Calculated properties

Task: estimate the DFT (PBEsol) result for rhombohedral HfZrO4 (hafnium zirconium oxide) [R-3m, no. 166] (at 2 GPa).
Answer: a 3.563 angstrom, c 17.46 angstrom, volumetric mass density 8.662 g cm⁻³, average distance from each atom to its closest neighbor 2.177 angstrom, shortest O nearest-neighbour distance 2.173 angstrom and first-shell O bond distance (max.) 2.191 angstrom

Q: What does DFT (PBEsol) give for tetragonal NbO2 (niobium oxide) [I41/amd, no. 141] (at 6 GPa)?
A: The N(E) within ~0.2 eV of EF is 0.229 states/eV per atom and the ΔH relative to the CaF₂-type structure is -130.8 meV per atom.

Task: estimate the DFT (r2SCAN) result for orthorhombic Rb2PbO2 (rubidium lead oxide) [P212121, no. 19].
Answer: enthalpy of formation -1.36 eV/atom

Task: estimate the HSE06@PBE result for ZrSnPtSe6 [R3] (-1.6% biaxial strain in the (0001) plane).
Answer: calculated lowest direct bandgap 1.848 eV

Q: What does GFN1-xTB (tight binding) give for Ge7C [P3m1]?
A: The N(E) within ~0.2 eV of EF is 0.130 states/eV per atom, the C11 is 110.9 GPa, the C12 is 99.49 GPa, the C13 is 57.92 GPa, the C33 is 159.1 GPa and the C44 is 24.56 GPa.

Task: estimate the DFT (r2SCAN) result for trigonal intermetallic Ag2CuSn [P3m1, no. 156] (at 8 GPa).
Answer: cell volume per atom 16.8 Å3/atom

Task: estimate the DFT (PBEsol) result for Ta2TiVC4 [Pmmm] (-0.8% biaxial strain in the (010) plane).
Answer: cell volume per atom 10.1 Å3/atom

Q: What does PET-OMAD-S (machine-learned potential) give for hexagonal MoP (molybdenum phosphide) [P63/mmc, no. 194] (+1.5% uniaxial strain along [1-100])?
A: The cell volume per atom is 14.2 Å3/atom.
Experiment gives unstrained MoP (P-6m2) a volume of 14.35 Å³/atom (diffraction).

Task: estimate the DFT (PBEsol) result for MnFePt2Ni4 [C2/m] (+0.75% uniaxial strain along [001]).
Answer: net spin moment 1.21 μ_B/atom

Q: What does DFT (LDA) give for tetragonal Ba2NbTiO6 (barium niobium titanium oxide) [P4/mmm, no. 123] (+4.5% shear strain between [100] and [001])?
A: The N(E) within ~0.2 eV of EF is 0.207 states/eV per atom, the ΔE vs. the undeformed cell is 9.022 meV per atom and the shear stress is 5.043 GPa.

Q: What does r2SCAN+D3(BJ) give for orthorhombic WMo2VS8 (tungsten molybdenum vanadium sulfide) [Imm2, no. 44] (-2.4% biaxial strain in the (010) plane)?
A: The cell volume per atom is 17.0 Å3/atom.

Task: estimate the DFT (r2SCAN) result for orthorhombic Y2Al3N5 (yttrium aluminum nitride) [Immm, no. 71].
Answer: cell volume per atom 11.1 Å3/atom

Task: estimate the PET-MAD-S 1.6+D3(BJ) (machine-learned potential) result for a two-dimensional structure of BiSbSe3 (+4.8% biaxial strain in its plane) (remark: without LO-TO splitting).
Answer: top zone-centre optical mode 186 1/cm

Q: What does AM05 give for orthorhombic Ge3O8Si [Cmmm, no. 65] (+0.5% biaxial strain in the (100) plane)?
A: The average electron effective mass is 0.25 mₑ.

Task: estimate the DFT (PBEsol) result for trigonal C3NbSi2 [P3m1, no. 156].
Answer: volumetric mass density 4.431 g cm⁻³, average distance from each atom to its closest neighbor 1.929 angstrom, a 3.155 angstrom, c 16.09 angstrom and mean distance between the niobium site and the 4 closest atoms 2.066 angstrom

Task: estimate the revPBE result for epsilon-H2Ti.
Answer: N(E) within ~0.2 eV of EF 0.370 states/eV per atom and Fermi velocity averaged over the Fermi surface 2.551 10⁵ m/s

Q: What does DFT (PBEsol) give for orthorhombic BaOSZn [Cmcm, no. 63] (+3.6% biaxial strain in the (100) plane)?
A: The cell volume per atom is 20.0 Å3/atom.
Experimentally, unstrained BaOSZn (Cmcm) has a volume of 19.47 Å³/atom (240 K, diffraction).

Task: estimate the DFT (PBEsol) result for CsCl-type AlFe (at 5 GPa).
Answer: cell volume per atom 11.2 Å3/atom
Experiment gives AlFe (Pm-3m) at ambient pressure a volume of 12.32 Å³/atom (diffraction).

Q: What does DFT (PBE) give for trigonal MoS3SeW [P3m1, no. 156] (+1.6% biaxial strain in the (0001) plane) (remark: doubtful: the gap is so narrow that the bands may be crossed or inverted)?
A: The calculated lowest direct bandgap is 0.617 eV.

Task: estimate the PBE+D3 result for trigonal BaSi2 (+1.5% shear strain between [11-20] and [0001]).
Answer: calculated electronic band gap 0.00 eV
Experimentally, unstrained BaSi2 (phase not stated) has a band gap of 1.3 eV (approximate value).

Task: estimate the vdW-DF-C09 result for tetragonal AsBrNa4 [I4/mmm, no. 139] (-3% biaxial strain in the (001) plane) (remark: without LO-TO splitting).
Answer: top zone-centre optical mode 249 1/cm

Task: estimate the DFT (r2SCAN) result for paraelectric LiNbO3 [R-3c] (+3% biaxial strain in the (0001) plane).
Answer: cell volume per atom 11.0 Å3/atom
Experiment gives unstrained LiNbO3 (R-3c) a volume of 10.29 Å³/atom (diffraction).

Q: What does SCAN give for cubic perovskite AlO3Y?
A: The average electron effective mass is 0.47 mₑ.

Task: estimate the DFT (PBE) result for monoclinic Ge2N4Si [Cc, no. 9] (at 8 GPa) (remark: doubtful).
Answer: harmonic mean of the directional hole effective masses 1.305 mₑ